Computed values

crystal	symmetry	method	remark	theoretical band gap [eV]	lab value
KLaH₃	P4/nmm, No. 129	DFT (PBE)	-	0.00	-
YThN₂	I4₁/amd, No. 141	r2SCAN meta-GGA	-	0.00	-
LiZnPS4	I-4	DD-RSH-CAM with spin-orbit coupling	-	4.62	band gap 3.38 eV (powder, optical gap)
Ir4PtB2	P-3m1	r2SCAN meta-GGA	-	0.00	-
Tl₂ZnBr₄	P4₂/nnm, No. 134	DD-r²SCANH with spin-orbit coupling	-	3.86	-
SmHS	P6₃/mmc, No. 194	HSE06 hybrid DFT	4f levels left out	2.82	-
NbIr	P4/mmm, No. 123	DFT (PBE)	-	0.00	NbIr (phase not stated): band gap 0 eV (a metal, no gap)
NaBiCu₂O₄	Cmcm, No. 63	r2SCAN meta-GGA	-	0.60	-
BF3	P3121	optB86b-vdW	-	8.28	-
IOF3	Cm	r2SCAN meta-GGA	-	3.93	-
KPbF₃	R3c, No. 161	DD-RSH-CAM with spin-orbit coupling	-	7.13	-
Li₃SmTl₄	Cmcm, No. 63	r2SCAN meta-GGA	4f levels left out	0.00	-
MnB₂O₄	Ama2, No. 40	r²SCAN+U	-	4.99	-
Hg₃S₂	C2, No. 5	HSE06+D3	-	1.41	-
SrLaAlO₄	I4mm, No. 107	r²SCAN+U	-	3.53	-
Mg₂SnS₄	I-4, No. 82	r2SCAN meta-GGA	-	2.53	Mg2SnS4 (orthorhombic, Pnma): band gap 2.05 eV (approximate)